First-principles data

crystal; space group; system; theory; remark; result; measured
delafossite YCuO2; R-3m, rhombohedral; -; PET-OMAD-S+D3(BJ) (machine-learned potential); -; average volume per atom 15 Å³/atom; -
TiSiC2; P3m1, trigonal; pressure: 9 GPa; GLLB-SC; -; calculated bandgap 2.0 eV; -
In; R-3m; -; PBE; -; "electronic density of states near the Fermi level (within about 0.4 eV) 0.463 states/eV per atom; maximum zone-centre phonon frequency ω_max of the modelled cell 125.6 cm-1"; -
ZrZnCu2S4; I-42m, tetragonal; -; GLLB-SC; -; calculated smallest valence-to-conduction band gap at the same k-point 2.380 eV; -
Ta4PBr; P4mm, tetragonal; -; MACE-MPA-0 (machine-learned potential); -; lowest optical-branch frequency at the BZ center (negative for an imaginary mode) 49.35 cm-1; -
alpha-rhombohedral boron; -; +1.5% uniaxial strain parallel to [1-100]; HSE06@PBE; -; calculated bandgap 2.1 eV; unstrained B (phase not stated): band gap = 1.6 eV (298 K, indirect)
yttrium fluoride (YF3); Pnma, orthorhombic; -; HSE06@PBE; -; calculated smallest valence-to-conduction band gap at the same k-point 10.03 eV; -
rock-salt sodium iodide; -; -; r2SCAN; -; "directionally averaged hole effective mass (harmonic mean) 0.815 m₀; melting temperature Tm 863.7 K"; melting point = 933 K (NaCl type)
wurtzite gallium nitride; P63mc, hexagonal; -; SevenNet-l3i5 (machine-learned potential); -; compression modulus 175 GPa; bulk modulus = 187 GPa (wurtzite, high-pressure X-ray diffraction)
MgCdZnTe3; P3m1; -; r2SCAN; -; Debye temperature from elastic wave velocities 188.6 K; -
wurtzite aluminum phosphide; P63mc, hexagonal; pressure: 4 GPa; GFN1-xTB (tight binding); -; average volume per atom 20 Å³/atom; -
Au2Sr; P6/mmm, hexagonal; under biaxial strain of -1% in the (0001) plane; PBE+D3(BJ); without LO-TO splitting; maximum zone-center phonon frequency (no LO-TO splitting) 137 cm-1; -
Hf2N2S; P63/mmc, hexagonal; under biaxial strain of -4.5% in the (0001) plane; PET-OMat-S (machine-learned potential); -; average volume per atom 13 Å³/atom; -
MgZnO2; P4mm; -; r2SCAN; -; average volume per atom 10 Å³/atom; -
MgTe; Fm-3m; started as rocksalt; PBE; doubtful: it includes the strain energy of another functional's geometry; energy relative to zinc blende 64.99 meV/atom; -
PZT 50/50 (Pb2ZrTiO6); Pmm2, orthorhombic; under biaxial strain of -0.75% in the (001) plane; PBE; doubtful; directionally averaged hole effective mass (harmonic mean) 0.542 m₀; -
2H-copper indium oxide; P63/mmc, hexagonal; under biaxial strain of -1% in the (0001) plane; PBE+D3; -; calculated smallest valence-to-conduction band gap at the same k-point 0.643 eV; -
SnSi7C8; Cm, monoclinic; +4.5% shear, axes [001] and [010]; LDA; -; "directionally averaged hole effective mass (harmonic mean) 0.727 m₀; ΔE vs. the undeformed cell 12.29 meV/atom; shearing stress 8.201 GPa"; -
cubic perovskite barium titanate; -; under biaxial strain of -2% in the (111) plane; PET-MAD-S 1.6 (machine-learned potential); -; average volume per atom 12 Å³/atom; unstrained BaTiO3 (Pm-3m): volume = 12.86 Å³/atom (diffraction)
Zr3SiGe2O12; P2, monoclinic; -; PBE; -; electron band mass 0.73 m₀; -
NbScY2O7; Cm, monoclinic; under biaxial strain of +2.4% in the (010) plane; PBE; -; calculated smallest valence-to-conduction band gap at the same k-point 4.222 eV; -
L10 PdNi; -; P4/mmm site ordering, fraction of unlike pairs = 67%; MEAM (force field); -; average volume per atom 13 Å³/atom; -
Ruddlesden–Popper Sr3V2O7; I4/mmm; -1% uniaxial strain along [001]; PBEsol; -; "electronic density of states near the Fermi level (within about 0.4 eV) 0.304 states/eV per atom; ΔE vs. the undeformed cell 1.100 meV/atom; stress along the uniaxial loading direction (positive for tension) -2.412 GPa"; -
TaMoCSn; Pmm2; -; PBE; -; "electronic density of states near the Fermi level (within about 0.2 eV) 0.514 states/eV per atom; ⟨vF⟩ 3.694 10⁵ m/s"; -
PdPt3Ge2Si2; Pm, monoclinic; under biaxial strain of -0.75% in the (010) plane; r2SCAN; -; "electronic density of states near the Fermi level (within about 0.2 eV) 0.242 states/eV per atom; ΔE vs. the undeformed cell 1.215 meV/atom; direction-averaged in-plane stress σip (positive for tension) -1.746 GPa"; -
HfAl2MgO6; R32, rhombohedral; -; LDA; -; directionally averaged hole effective mass (harmonic mean) 0.817 m₀; -
WBaF6; Fm-3m, cubic; -; PBE; -; "D_calc 3.737 g/cc; nearest-neighbor distance averaged over all atoms 2.059 Å; a-axis lattice constant 9.179 Å; average nearest-neighbor distance at the 6-coordinate W site 1.980 Å"; -
cubic strontium titanate; Pm-3m, cubic; pressure: 5 GPa; rSCAN; -; average volume per atom 12 Å³/atom; SrTiO3 (Pm-3m) at ambient pressure: volume = 11.91 Å³/atom (diffraction)
hexagonal close-packed tantalum; -; -; PBEsol; -; average volume per atom 18 Å³/atom; Ta (P-421m): volume = 18.44 Å³/atom (295 K, diffraction)
CdPbTe2; R-3m, rhombohedral; -; PBE; doubtful; electronic density of states near the Fermi level (within about 0.2 eV) 0.110 states/eV per atom; -
rhombohedral germanium telluride; -; under biaxial strain of -0.8% in the (0001) plane; MACE-MPA-0 (machine-learned potential); -; lowest optical-branch frequency at the BZ center (negative for an imaginary mode) 115.0 cm-1; -
anatase-type SnO2; I41/amd; -3% uniaxial strain along [110], other dimensions held; PBE; -; "ΔE vs. the undeformed cell 7.439 meV/atom; stress along the uniaxial loading direction (positive for tension) -5.571 GPa"; -